First-principles data

SbAlCl₆ [C2/m, no. 12], -1% biaxial strain in the (010) plane | GW (G0W0 from r2SCAN) | computed minimum direct energy gap 6.106 eV
BaSrLaBiO₆ [Cm, no. 8] | evGW0@r2SCAN | computed minimum direct energy gap 4.360 eV | median of the optical transition energies 9.930 eV
C₆H₃Cl₃ [C2/c, no. 15], -0.8% biaxial strain in the (001) plane | PBEsol+D3(BJ) | computed minimum direct energy gap 3.720 eV
Mg2Zn2STe3 [R3m] | HLE17 | computed minimum direct energy gap 1.308 eV
Au₂TeBr₆ [R-3, no. 148] | HSE06+D3(BJ) | computed minimum direct energy gap 2.489 eV | harmonic mean of the directional hole effective masses 1.089 m_0
Ag₃NbO₄ [I-42m, no. 121] | B1WC | computed minimum direct energy gap 1.776 eV
BeCd₆Se₇ [R3, no. 146] | GW (G0W0 from r2SCAN) | computed minimum direct energy gap 1.869 eV
Na2MgSnCl6 [R3] | GGA-PBEsol | computed minimum direct energy gap 3.551 eV
C₈H₅ClN₄ [P-1, no. 2], +1% biaxial strain in the (001) plane, other dimensions held | LDA (remark: doubtful: a control may not isolate what it is meant to, or may not be quite as described) | computed minimum direct energy gap 2.509 eV
Ga₃In₄As₄Sb₃ [R3m, no. 160] | HSE | computed minimum direct energy gap 0.410 eV
C₄H₁₀N₂O₄ [P2₁2₁2₁, no. 19], -0.5% biaxial strain in the (001) plane | DD-RSH-CAM | computed minimum direct energy gap 9.771 eV [expt.: unstrained C4H10N2O4 (P212121): optical gap = 5.1 eV (single crystal, UV-vis absorbance and diffuse reflectance edge)]
Cs₂Sn₂STe₂ [C2/m, no. 12] | HSE | computed minimum direct energy gap 0.967 eV | harmonic mean of the directional hole effective masses 0.158 m_0
C₄H₆ [C2/m, no. 12] | HSE06+D3(BJ) | computed minimum direct energy gap 6.319 eV
C₄H₆I₂N₂Zn [Cmcm, no. 63] | HSE06+D3(BJ) | computed minimum direct energy gap 5.093 eV
C₅H₆O₂ [P2₁/c, no. 14], at 1.5 GPa | BEEF-vdW | computed minimum direct energy gap 2.855 eV
K2MgCl2I2 [I4/mmm], at 1 GPa | GW (G0W0 from PBEsol) | computed minimum direct energy gap 6.059 eV | median of the optical transition energies 10.44 eV